First-principles data

1. TaW2Mo3 [Cmm2]: GGA-PBEsol V/N 15.8 A^3/atom
2. AlGaP2 [P-4m2]: PET-OMat-S (machine-learned potential) V/N 20.9 A^3/atom
3. NaBiSSe [R3m]: SevenNet-0 (machine-learned potential) V/N 26.0 A^3/atom
4. ordered In0.6Ga0.4As0.8Sb0.2 [Imm2]: GGA-PBE V/N 29.0 A^3/atom
5. ordered Sc0.5In0.5N [R-3m]: GGA-PBE V/N 12.3 A^3/atom
6. ZnGePAs [R3m]: SevenNet-0 (machine-learned potential) V/N 22.1 A^3/atom
7. ordered In0.5Al0.5P [Cm]: GGA-PBE V/N 23.5 A^3/atom
8. t-zirconium dioxide: r²SCAN V/N 11.3 A^3/atom; vs lab value: volume 11.13 Å³/atom (diffraction)
9. Bi4Sb2Te9 [C2/m]: PBE+D3(BJ) V/N 32.9 A^3/atom
10. PdS2 [Pbca]: LDA V/N 17.6 A^3/atom; vs lab value: volume 18.99 Å³/atom (diffraction)
11. Co2Cu [P2/m]: GGA-PBEsol V/N 10.7 A^3/atom
12. tausonite (STO): PBEsol+U V/N 11.9 A^3/atom; vs lab value: volume 11.85 Å³/atom (diffraction)
13. MgCdZn2O4 [Amm2]: GGA-PBEsol V/N 13.4 A^3/atom
14. ordered Hf0.5Zr0.5O2 [I-4m2]: vdW-DF-cx V/N 14.2 A^3/atom
15. Sb3As4P [R3m]: MACE-MPA-0 (machine-learned potential) (remark: doubtful: it relaxed to a cell whose proportions differ from the given one's by over 8%) V/N 26.0 A^3/atom
16. K4AgAuAs2 [C2/m]: revPBE V/N 31.9 A^3/atom